Simulation summary

## LaCrSnO6 (#163)
HSE06 results
sizes of the largest moments within atomic spheres (Cr): 0.98 μB

## Sr2FeO3Cl (#129)
HSE06 results
sizes of the largest moments within atomic spheres (Fe): 3.82 μB
sizes of the largest moments within atomic spheres (O): 0.20 μB
observed: ordered moment 3.929 μB (for Fe, 4 K, neutron powder diffraction)

## CsTiSe2 (C2/c)
HSE06 results
sizes of the largest moments within atomic spheres (Ti): 0.81 μB

## β-diiron trioxide
HSE06 results
sizes of the largest moments within atomic spheres (Fe): 4.02 μB
observed: ordered moment 3.65 μB (for Fe, 10 K, neutron powder diffraction)